How well do first-principles methods describe C14H24FeKN8 (I4/m)?

Volume: calculated: r2SCAN+rVV10 9.33 Å³/atom | lab: 9.90 Å³/atom (298 K, diffraction)